DFT results

Formula & Symmetry & Theory & Volume [Å³ per atom] & experiment \\
\hline
CO$_{2}$ & No. 181 & PBE & 8.2 & CO2 (Pa-3): volume = 14.82 Å³/atom (150 K, diffraction) \\